DFT results

monoclinic NaNiO₂ by WC+U => largest atomic spin magnetic moment 1.113 μ_B [lab value: ordered moment 1 μB (monoclinic Jahn-Teller distorted layered structure, powder, for Ni, neutron diffraction)]
TiCoIrAl (Pmmm, no. 47), +1% (010) biaxial strain by GGA-PBE => distance from aluminum to the furthest atom in its first coordination sphere 2.870 Å, strain perpendicular to the (010) plane -0.922 %